Calculated properties

When barium on the strontium site (BaSr) in rhombohedral SrY<sub>2</sub>Al<sub>9</sub> [R-3m] (1 in 4) is calculated with r2SCAN meta-GGA, the substitution energy is 0.1 eV. When Mg0.2Zn0.8O (wurtzite, P63mc) is measured, the band gap is 3.58 eV (film, 300 K, UV-Vis transmittance and reflectance). We ran BEEF-vdW on MgZn4O5 [R3m] and found that its calculated widest gap near the Fermi level is 1.104 eV and its calculated gap between filled and empty levels is 1.104 eV. When a (110)-oriented tetragonal ordered Mg<sub>0.5</sub>Zn<sub>0.5</sub>Te surface [I-42d] (11.1 Å film) is calculated with PBEsol+D3(BJ), the calculated smallest direct gap is 2.026 eV. We ran HSEsol on a slab model of the (10-11) surface of MgPd<sub>6</sub>Ga<sub>8</sub> (about 12 Å thick (on the ordered crystal's own axes), with Sn for the outermost Ga) and found that its calculated band gap is 0.0 eV. We ran HSE06 hybrid DFT on orthorhombic Sr<sub>2</sub>SnSe<sub>4</sub> [Ama2] and found that its calculated widest gap near the Fermi level is 2.851 eV and its calculated gap between filled and empty levels is 2.851 eV. We ran DFT (PBEsol) on a neutral Hf vacancy (next to 12 Al, 1 Hf and 3 Sc) in ScHf3Al8 [P3m1] (36-atom cell, from the pure elements) and found that its formation energy is 2.4 eV. We ran mBEEF on B substituting for C (next to 3 Hf and 3 Nb) in Hf2Nb2Ti3C7 [R-3m] (14.3% B) and found that its density of states within about 0.4 eV of the Fermi level is 0.217 states/eV per atom. When orthorhombic Y<sub>2</sub>Sc<sub>3</sub>InN<sub>6</sub> [Pmmm] is calculated with DFT-LDA, the calculated widest gap near the Fermi level is 0.316 eV and the calculated gap between filled and empty levels is 0.316 eV. We ran sX-LDA on monoclinic Pb<sub>2</sub>HgO<sub>2</sub>Cl<sub>2</sub> [C2/m] and found that its calculated smallest direct gap is 3.241 eV. When a neutral zirconium-site vacancy (VZr) (15-fold site) in orthorhombic Zr<sub>3</sub>ZnN [Cmcm] (30-atom cell, from the pure elements) is calculated with PET-OMat-S (machine-learned potential), the formation energy is 3.0 eV. We ran HSE06 hybrid DFT on a neutral interstitial copper atom (Cu<sub>i</sub>) in trigonal CdHgSeTe [P3m1] (48-atom cell) and found that its calculated gap between filled and empty levels is 0.000 eV. We ran r2SCAN meta-GGA on Zr substituting for Nb in Sr2InNbO6 [P21/c] (1 in 4) and found that its substitution energy is 1.2 eV. We ran HSE06 hybrid DFT on a neutral oxygen-site vacancy (VO) in tetragonal Ag<sub>2</sub>PO<sub>4</sub> [I4/mmm] (28-atom cell) and found that its density of states within about 0.4 eV of the Fermi level is 0.228 states/eV per atom. We ran r2SCAN meta-GGA on a (100)-oriented tetragonal YCo<sub>2</sub>Ga<sub>2</sub> surface [P4/nmm] (6.0 Å film) and found that its work function is 4.1 eV. When cubic silver tantalate (AgTaO<sub>3</sub>) [Pm-3m] is calculated with evGW0@r2SCAN, the calculated band gap is 2.9 eV. When monoclinic MgFeF<sub>4</sub> [C2/c] is calculated with r2SCAN+rVV10 (remark: doubtful: it includes the strain energy of another functional's geometry), the formation energy is -3.1 eV per atom.